Simulation summary

1. trigonal RbLiMoO4 (P31c): PET-MAD-S 1.6 (machine-learned potential) (remark: without LO-TO splitting) maximum zone-center phonon frequency (no LO-TO splitting) 900 cm^-1
2. tetragonal BaPt3Si (P4/nmm): PBEsol (remark: without LO-TO splitting) maximum zone-center phonon frequency (no LO-TO splitting) 399 cm^-1
3. monoclinic C2H6Cd (P2_1/c), under 2 GPa: PET-OMAD-S+D3(BJ) (machine-learned potential) (remark: without LO-TO splitting) maximum zone-center phonon frequency (no LO-TO splitting) 3085 cm^-1
4. rhombohedral Nb2Co3Mo (R-3m): HSE06 (remark: without LO-TO splitting) maximum zone-center phonon frequency (no LO-TO splitting) 345 cm^-1
5. PtCoGeSi (P4mm): MACE-MPA-0 (machine-learned potential) (remark: without LO-TO splitting) maximum zone-center phonon frequency (no LO-TO splitting) 344 cm^-1
6. trigonal Sn2TiSSe5 (P3m1): LDA (remark: without LO-TO splitting) maximum zone-center phonon frequency (no LO-TO splitting) 291 cm^-1
7. rhombohedral CoSnCl6 (R-3): PBEsol (remark: without LO-TO splitting) maximum zone-center phonon frequency (no LO-TO splitting) 276 cm^-1
8. tetragonal In5Al2Sb7 (I-4m2): PET-OMat-S (machine-learned potential) (remark: without LO-TO splitting) maximum zone-center phonon frequency (no LO-TO splitting) 303 cm^-1
9. tetragonal Cd4SSeTe2 (I-42m): PET-MAD-S 1.6 (machine-learned potential) (remark: without LO-TO splitting) maximum zone-center phonon frequency (no LO-TO splitting) 240 cm^-1
10. ScPt2Cd (P4/mmm): r2SCAN (remark: without LO-TO splitting) maximum zone-center phonon frequency (no LO-TO splitting) 282 cm^-1
11. cubic Ca2MgSO6 (Fm-3m): PBEsol (remark: without LO-TO splitting) maximum zone-center phonon frequency (no LO-TO splitting) 849 cm^-1
12. tetragonal CrPt9Au2 (P4/mmm): r2SCAN (remark: doubtful; without LO-TO splitting) maximum zone-center phonon frequency (no LO-TO splitting) 220 cm^-1
13. monoclinic La5LuAs6 (C2/m): SevenNet-0 (machine-learned potential) (remark: without LO-TO splitting) maximum zone-center phonon frequency (no LO-TO splitting) 160 cm^-1
14. trigonal Au4In3Sb3 (P3m1): SevenNet-l3i5 (machine-learned potential) (remark: without LO-TO splitting) maximum zone-center phonon frequency (no LO-TO splitting) 125 cm^-1
15. wurtzite InN (P63mc): r2SCAN (remark: without LO-TO splitting) maximum zone-center phonon frequency (no LO-TO splitting) 573 cm^-1; vs observed: InN (F-43m): highest zone-centre phonon 457 cm⁻¹ (film, Raman scattering)
16. tetragonal Ba2AuAg3Pb4 (P-4m2): PET-OMAD-S (machine-learned potential) (remark: without LO-TO splitting) maximum zone-center phonon frequency (no LO-TO splitting) 143 cm^-1
17. rhombohedral ZnSiN2 (R3m): PBEsol (remark: without LO-TO splitting) maximum zone-center phonon frequency (no LO-TO splitting) 999 cm^-1
18. rhombohedral Na2CrO4 (R-3), biaxially strained by +1% in the (0001) plane: PBEsol (remark: without LO-TO splitting) maximum zone-center phonon frequency (no LO-TO splitting) 956 cm^-1
19. orthorhombic In2LaPt (Cmcm): HSE06 (remark: without LO-TO splitting) maximum zone-center phonon frequency (no LO-TO splitting) 162 cm^-1
20. tetragonal Ba5Sb2OS (P4/mmm): PBEsol (remark: without LO-TO splitting) maximum zone-center phonon frequency (no LO-TO splitting) 256 cm^-1
21. tetragonal NiPd2Co (I4/mmm): PBEsol (remark: without LO-TO splitting) maximum zone-center phonon frequency (no LO-TO splitting) 245 cm^-1
22. tetragonal Fe4Pd4Co5 (I4/m): EAM (force field) (remark: without LO-TO splitting) maximum zone-center phonon frequency (no LO-TO splitting) 260 cm^-1
23. cubic ZrSi5N8 (F-43m): SevenNet-0+D3(BJ) (machine-learned potential) (remark: without LO-TO splitting) maximum zone-center phonon frequency (no LO-TO splitting) 1115 cm^-1
24. hexagonal ScSeF (P6_3mc): PBEsol (remark: without LO-TO splitting) maximum zone-center phonon frequency (no LO-TO splitting) 361 cm^-1
25. tetragonal BaAg2SnSi (I4mm): PET-OMat-S (machine-learned potential) (remark: without LO-TO splitting) maximum zone-center phonon frequency (no LO-TO splitting) 240 cm^-1
26. B1 YN, biaxially strained by -1.6% in the (110) plane: r2SCAN (remark: without LO-TO splitting) maximum zone-center phonon frequency (no LO-TO splitting) 255 cm^-1
27. trigonal NaLiHfF6 (P312): PET-OMat-S (machine-learned potential) (remark: without LO-TO splitting) maximum zone-center phonon frequency (no LO-TO splitting) 571 cm^-1
28. K2CaH4 (I4/mmm): SevenNet-0 (machine-learned potential) (remark: without LO-TO splitting) maximum zone-center phonon frequency (no LO-TO splitting) 1356 cm^-1
29. cubic Y3Fe5O12 (Ia-3d): SevenNet-0 (machine-learned potential) (remark: without LO-TO splitting) maximum zone-center phonon frequency (no LO-TO splitting) 712 cm^-1; vs observed: highest zone-centre phonon 739 cm⁻¹ (single crystal, polarised Raman scattering)
30. Ru5CoNi (R3m): PET-OMat-S (machine-learned potential) (remark: without LO-TO splitting) maximum zone-center phonon frequency (no LO-TO splitting) 251 cm^-1
31. W2Ru7Ir (P3m1): SevenNet-0 (machine-learned potential) (remark: without LO-TO splitting) maximum zone-center phonon frequency (no LO-TO splitting) 240 cm^-1
32. cubic In2Si (Fm-3m): PET-OMat-S (machine-learned potential) (remark: without LO-TO splitting) maximum zone-center phonon frequency (no LO-TO splitting) 149 cm^-1